First-principles data

Q: What does HISS+SOC give for HfRu2B2 (I4/mmm) (at 12 GPa)?
A: The volume is 11.4 Å3/atom.

Q: What does BEEF-vdW give for rhombohedral Hg2Zn3SeTe4 (R3m) (remark: doubtful: it includes the strain energy of another functional's geometry)?
A: The E_f is -0.28 eV/atom.

Q: What does MACE-MPA-0 (machine-learned potential) give for InGaAlAs3 (C2221)?
A: The G_VRH is 27.20 GPa, the polycrystalline Young's modulus (Hill) is 71.22 GPa, the ν_VRH is 0.309, the Vickers hardness predicted by an empirical model is 4.107 GPa, the polycrystalline longitudinal elastic wave velocity vl is 4.556 km s⁻¹ and the S-wave velocity of the polycrystalline material is 2.394 km s⁻¹.

Q: What does DFT (r2SCAN) give for cubic francium molybdenum copper iodide (Fr2MoCuI6) (Fm-3m) (remark: not the ground state; without LO-TO splitting)?
A: The highest optical phonon frequency at Γ is 161 cm^-1.

Q: What does DFT (r2SCAN) give for B3N2As (I-4m2) (+0.75% uniaxial strain along [110]) (remark: without LO-TO splitting)?
A: The highest optical phonon frequency at Γ is 1004 cm^-1.

Task: estimate the DFT (LDA) result for hexagonal Fe-Sn-Pb compound Fe3Sn2Pb (P-6m2).
Answer: calculated Eg 0.00 eV

Q: What does HISS give for α-Ti (P63/mmc) (-2.4% biaxial strain in the (10-10) plane)?
A: The volume is 16.6 Å3/atom.
Experiment gives unstrained Ti (P63/mmc) a volume of 17.66 Å³/atom (diffraction).

Task: estimate the PBEsol0 result for hexagonal zinc sulfide (ZnS) (P63mc) (+3% isotropic strain within the (0001) plane).
Answer: calculated Eg 3.55 eV
Experimentally, unstrained ZnS (phase not stated) has a band gap of 3.8 eV (298 K).